DFT results

At the HSE12s level, uranium(V,VI) oxide (U3O8) (space group P-62m) (started as P-62m) shows a largest spin moment on one atom of 0.602 μB. According to LDA, Ni5Cu3 (space group Cmmm) (remark: doubtful: it includes the strain energy of another functional's geometry) has an energy of formation of 0.05 eV per atom. At the r²SCAN level, ZnCuAl4O8 (space group F-43m) (at 4 GPa) shows a lattice constant a of 8.029 Å, a density of 4.682 g/cm³, a mean distance to the nearest neighbour of 1.904 Å, a shortest distance from Cu to its first shell of neighbours of 1.938 Å, a longest distance from Cu to its first shell of neighbours of 1.938 Å and a change in volume of -1.805 %. According to MACE-MPA-0 (machine-learned potential), Hg3WN4 (space group I-42m) has a volume of 16.6 Å³ per atom. According to GGA-PBEsol, Ti2FeIr2CuGa2 (space group P-4m2) (-1.5% biaxial strain in the (001) plane, other dimensions held) (remark: doubtful) has an energy relative to the unstrained cell of 8.797 meV/atom. At the PET-MAD-S 1.6 (machine-learned potential) level, RuPd3Ge4 (space group Pm) shows a volume of 15.8 Å³ per atom. According to GGA-PBEsol, Zr4CoSi4 (space group C2/m) has an energy of formation of -1.00 eV per atom. According to LDA, NaSrHgBi (space group F-43m) has a computed band gap of 0.32 eV. At the MGGAC level, ordered Sc0.6Ga0.4N (space group I-4m2) shows a hole mass (harmonic mean over directions) of 1.153 m_e. At the PET-MAD-S 1.6 (machine-learned potential) level, Rb2SnH5F (space group I4mm) shows a bulk modulus of 14 GPa. At the GGA-PBEsol level, Mo2As3 (space group C2/m) (+0.8% biaxial strain in the (001) plane) shows a density of states within about 0.2 eV of the Fermi level of 0.400 states/eV per atom, an energy relative to the unstrained cell of 1.825 meV/atom and a mean in-plane stress, positive in tension of 2.099 GPa. In experiments on unstrained CdSnO3 (Pnma), the optical gap is 3.0 eV (at an unstated temperature). According to HSE06, cadmium metastannate (CdSnO3) (space group R-3c) (-1% biaxial strain in the (0001) plane) has a computed smallest direct gap of 2.571 eV and a median energy of the optical transitions of 10.11 eV. According to HSE06+D3, C6H16CoN10O8 (space group P-1) has a computed band gap of 5.02 eV. At the r2SCAN+rVV10 level, C18H12N4 (space group P-1) (at 0.5 GPa) (remark: doubtful) shows a hole mass (harmonic mean over directions) of 0.659 m_e. According to PET-OMat-S (machine-learned potential), Al2TaC2 (space group C2/c) has a volume of 11.9 Å³ per atom. At the GGA-PBEsol level, Mo2S2SeTe (space group P21/m) shows a reflectance at 589 nm of 37.50 %, a refractive index at 589 nm of 3.670, an extinction coefficient at 589 nm of 1.296, a refractive index at 193 nm of 1.526 and an extinction coefficient at 193 nm of 2.087. At the rev-vdW-DF2 level, Bi10Te3 (space group R-3m) shows a volume of 35.3 Å³ per atom. According to OFR2, YCoFeGe2 (space group I-4m2) has an energy of formation of -0.56 eV per atom. According to r²SCAN, Ti5Ge (space group P-62m) has a lattice constant a of 4.997 Å, a lattice constant c of 4.575 Å, a density of 5.235 g/cm³ and a mean distance to the nearest neighbour of 2.764 Å. At the GGA-PBEsol level, Sr2RuMnO6 (space group P4/mcc) (remark: doubtful) shows an energy of formation of -2.13 eV per atom. In the lab, unstrained La2Fe2O3S2 (anti-Sr2MnO2Mn2Sb2 type, tetragonal, I4/mmm) shows a = 4.044, c = 17.879 Å (300 K, powder X-ray diffraction). According to r²SCAN, La2Fe2O3S2 (space group I4/mmm) (+2.4% uniaxial strain along [110]) (remark: doubtful: two programs disagree under PBEsol) has a lattice constant c of 17.82 Å and a mean transverse strain of -0.775 %. At the DD-r2SCANH level, C10H20MgO12 (space group P-1) (at 0.5 GPa) shows a computed smallest direct gap of 6.127 eV. At the GGA-PBEsol level, K4NiPdSe4 (space group C2/m) (remark: doubtful) shows a hole mass (harmonic mean over directions) of 2.595 m_e. According to PET-OMat-S (machine-learned potential), In3Al2GaN5P (space group Cm) has a volume of 14.8 Å³ per atom. At the BEEF-vdW level, Fe2Pt2PdNi2 (space group C2/m) (+0.5% uniaxial strain along [001]) shows a net moment of 1.16 μB per atom. At the GGA-PBEsol level, RuFeP4 (space group P2/m) shows an elastic Debye temperature of 712.9 K. At the PET-MAD-S 1.6 (machine-learned potential) level, FrAg2CuS2 (space group C2/m) (remark: doubtful: it relaxed to a cell whose proportions differ from the given one's by over 8%) shows an energy of formation of -0.53 eV per atom. According to r²SCAN, dinickel boride (Ni2B) (space group I4/mcm) (+6.75% shear strain between [001] and [100]) has a density of states within about 0.2 eV of the Fermi level of 0.580 states/eV per atom, an energy relative to the unstrained cell of 12.10 meV/atom and a shear stress of 6.818 GPa. According to SevenNet-l3i5 (machine-learned potential), GeBi2Te4 (space group I-4m2) has a lowest optical phonon at the zone centre (negative if imaginary) of -80.67 cm⁻¹. According to GGA-PBEsol, FrKNaBi (space group P-3m1) (on the lattice of FrKNaSb) has a computed band gap of 0.00 eV. According to LDA, SrMoO3 (space group Imma) has a density of states within about 0.4 eV of the Fermi level of 0.374 states/eV per atom. At the OFR2 level, TiRu3Al5 (space group Imm2) shows a density of states within about 0.2 eV of the Fermi level of 0.429 states/eV per atom.